Computed values

Within r2SCAN, Sc3SnB in Pm-3m, no. 221 is found to have a V/N of 20.1 A^3/atom. Measurements on it find a volume of 19.10 Å³/atom (diffraction).

Within r2SCAN, Pd5AgAs in P4/mmm, no. 123 is found to have a V/N of 15.9 A^3/atom.

Within HSE06+D3, dysprosium oxyfluoride (DyOF) in R-3m, no. 166 is found to have a V/N of 12.8 A^3/atom.

Within r²SCAN+rVV10, Bi3Te2Se2 in C2/m is found to have a V/N of 32.9 A^3/atom.

LiBa2Ir in R3m was studied in r²SCAN+rVV10, where its V/N equals 34.6 A^3/atom.

Within r2SCAN, Zr4Co4Ge7 in I4/mmm, no. 139 is found to have a V/N of 15.1 A^3/atom.

CuIn2PS2 in I-4m2, no. 119 was studied in r2SCAN, where its V/N equals 22.7 A^3/atom.

Within r2SCAN, TaNbB3 in Cmcm, no. 63 is found to have a V/N of 10.0 A^3/atom.

Within HSE06, wurtzite-derived magnesium germanium nitride is found to have a V/N of 11.7 A^3/atom.

MnP-type ruthenium arsenide was studied in r2SCAN, where its V/N equals 15.2 A^3/atom.

Within r²SCAN+U, Ni2V4O9 in P1, no. 1 is found to have a V/N of 9.9 A^3/atom.

Within r²SCAN0, Ag2GaBS4 in I-4, no. 82 is found to have a V/N of 18.7 A^3/atom.

hafnon (hafnium silicate) was studied in r²SCAN+rVV10, where its V/N equals 10.7 A^3/atom. As measured, it has a volume of 10.73 Å³/atom (diffraction).

Co3O2(BO3) in Pbam, no. 55 was studied in r²SCANh, where its V/N equals 9.1 A^3/atom. In experiments on it, the volume is 9.17 Å³/atom (diffraction).

Within r2SCAN, Ag2HgGeSeS3 in Pmn21, no. 31 is found to have a V/N of 23.9 A^3/atom.

CdZn2Te3 in Cc, no. 9 was studied in HSEsol, where its V/N equals 29.8 A^3/atom.

melilite-type Sr2CoGe2O7 was studied in r²SCAN+U, where its V/N equals 14.9 A^3/atom. Measurements on it find a volume of 14.81 Å³/atom (diffraction).

CuHg2BS4 in I-4, no. 82 was studied in r²SCAN+rVV10, where its V/N equals 19.0 A^3/atom.

Pd3Pb2Te in Cmcm was studied in r2SCAN, where its V/N equals 21.9 A^3/atom.

Within HSE06, rhombohedral indium oxide is found to have a V/N of 12.7 A^3/atom. Experiment gives it a volume of 12.61 Å³/atom (diffraction).

Within r2SCAN, Y6UO12 in R-3, no. 148 is found to have a V/N of 14.1 A^3/atom.

SrPd8Cu4 in I4/mmm, no. 139 was studied in r2SCAN, where its V/N equals 15.2 A^3/atom.

Within HSE06, CdSnTeO6 in P312 is found to have a V/N of 13.0 A^3/atom.

Ag2HgGeTe2Se2 in C2, no. 5 was studied in r²SCAN+rVV10, where its V/N equals 28.8 A^3/atom.